WO2 (P21)
functional: r2SCAN+U
cell volume per atom: 11 A^3/atom
expt.: WO2 (P21/c): volume = 11.09 Å³/atom (diffraction)

triclinic Tl2WO4 (P-1)
functional: r2SCAN+rVV10
cell volume per atom: 18 A^3/atom

triclinic Ag7NiAl8Te15I (P1)
functional: r2SCAN meta-GGA
cell volume per atom: 30 A^3/atom

Mg2RhSb3O10(OH)2 (P-1)
functional: DFT (PBEsol)
cell volume per atom: 12 A^3/atom

orthorhombic Y5In4 (Pnma)
functional: r2SCAN meta-GGA
cell volume per atom: 29 A^3/atom

rhombohedral Li13W15N28 (R3)
functional: r2SCAN meta-GGA
cell volume per atom: 10 A^3/atom

monoclinic Ca8PtGe15O40 (P2)
functional: r2SCANh
cell volume per atom: 11 A^3/atom

CsLaS2 (R-3m)
functional: r2SCAN meta-GGA
cell volume per atom: 33 A^3/atom

monoclinic Y11AuGa20O48 (C2)
functional: r2SCANh
cell volume per atom: 12 A^3/atom

Pd7Al12 (Pm)
functional: r2SCAN meta-GGA
cell volume per atom: 16 A^3/atom

monoclinic Ba4Sr2C9 (C2/m)
functional: r2SCAN meta-GGA
cell volume per atom: 20 A^3/atom

AgScSnSe4 (Imma)
functional: r2SCAN meta-GGA
cell volume per atom: 26 A^3/atom